Calculated properties

According to DFT-PBE, FeCoB<sub>2</sub> (space group Amm2) (under +1.5% shear between [001] and [100]) has a DOS within ~0.2 eV of E<sub>F</sub> of 0.629 states/eV per atom, a mean Fermi velocity ⟨v<sub>F</sub>⟩ of 2.055 10⁵ m/s, a spin polarisation of the electronic states near the Fermi level of -30.60 %, a max. atomic spin moment m<sub>s</sub> of 0.984 μB, an E<sub>strained</sub> − E<sub>unstrained</sub> of 1.035 meV atom⁻¹ and a σ<sub>shear</sub> of 2.824 GPa.
According to DFT-PBE, MgAl (space group P-6m2) has an E<sub>f</sub> of 0.0 eV/atom.
At the DFT-PBE level, Fe<sub>7</sub>Co<sub>3</sub>Pd<sub>3</sub>Ni (space group P4mm) ((001)-plane biaxial strain: +3.6%) (remark: doubtful: the average over energy may be far from the value at the Fermi level itself, and can even change the other way) shows a DOS within ~0.4 eV of E<sub>F</sub> of 0.988 states/eV per atom and a spin polarisation of the electronic states near the Fermi level of -70.51 %.
At the DFT-PBEsol level, thortveitite-type indium germanate (space group C2/m) (under uniaxial strain of -0.5% in the [001] direction) shows an E<sub>strained</sub> − E<sub>unstrained</sub> of 0.167 meV atom⁻¹ and a longitudinal stress in uniaxial tension (+) or compression (−) of -0.656 GPa.
According to DFT-r2SCAN, S (sulfur) (space group P3<sub>1</sub>21) has a mean atomic volume of 27 Å3/atom. As measured, S (Fddd) has a volume of 25.52 Å³/atom (diffraction).
According to PW91, TaNbMo (space group P3m1) (keeping the TaWMo lattice) has a calculated energy gap of 0.0 eV.
At the DFT-PBE level, CaCdGeSe3 (space group P-6) shows a second-order elastic constant C<sub>33</sub> of 86.42 GPa, a second-order elastic constant C<sub>44</sub> of 4.51 GPa, a polycrystalline Poisson's ratio ν (Hill average) of 0.393, a polycrystalline longitudinal sound velocity of 3.430 km/s, a speed of sound (shear waves, polycrystal) of 1.440 km/s and an elastic Debye temperature θ<sub>D</sub> of 160.1 K.
According to PET-OMAD-S (machine-learned potential), CsLi3S2 (space group P-3m1) (remark: without LO-TO splitting) has a highest optical phonon frequency at Γ of 662 cm⁻¹.
At the DFT-r2SCAN level, PbBi<sub>2</sub>HfO<sub>6</sub> (space group Pmm2) shows a theoretical density of 8.624 g cm⁻³, an average distance from each atom to its closest neighbor of 2.133 Å, a lattice parameter a of 3.728 Å, a lattice parameter b of 7.841 Å, a lattice constant c of 5.925 Å and an average first-shell bond length around the Hf site of 1.881 Å.
According to rVV10, VCl<sub>3</sub> (vanadium(III) chloride) (space group R-3) (under biaxial strain of +1.5% in the (0001) plane, other dimensions fixed) (remark: not the ground state) has a magnetic moment per atom of 0.0 Bohr magnetons per atom.
At the vdW-DF-cx level, V<sub>2</sub>MnNi (space group P4/mmm) shows a mean atomic volume of 12 Å3/atom.
At the GFN1-xTB (tight binding) level, NbMoSe<sub>4</sub> (space group Cm) (under uniaxial strain of +1.5% in the [100] direction) shows a DOS within ~0.2 eV of E<sub>F</sub> of 0.701 states/eV per atom, an E<sub>strained</sub> − E<sub>unstrained</sub> of 0.850 meV atom⁻¹ and a longitudinal stress in uniaxial tension (+) or compression (−) of 1.090 GPa.
At the PET-MAD-S 1.6 (machine-learned potential) level, PtPdSi (space group F-43m) ((001)-plane biaxial strain: -1.5%) shows a mean atomic volume of 15 Å3/atom.
According to MACE-MPA-0 (machine-learned potential), WZrS<sub>4</sub> (space group C2) has a mean atomic volume of 28 Å3/atom.
According to DFT-PBE, ordered Mg<sub>0.375</sub>Cd<sub>0.125</sub>Zn<sub>0.5</sub>O (space group Pm) ((001)-plane biaxial strain: -1.5%) has an E<sub>strained</sub> − E<sub>unstrained</sub> of 3.507 meV atom⁻¹ and a mean in-plane stress σ<sub>∥</sub> (positive = tensile) of -2.874 GPa.
At the RPBE level, rock-salt indium arsenide shows a DOS within ~0.2 eV of E<sub>F</sub> of 0.621 states/eV per atom, a mean Fermi velocity ⟨v<sub>F</sub>⟩ of 7.812 10⁵ m/s, a Hill-averaged shear modulus G<sub>H</sub> of 24.84 GPa, a polycrystalline Young's modulus (Hill) of 65.00 GPa, a second-order elastic constant C<sub>11</sub> of 116.6 GPa and a second-order elastic constant C<sub>12</sub> of 26.51 GPa. When InAs (F-43m) is measured, the shear modulus is 28 GPa and the Young's modulus is 76 GPa (polycrystal).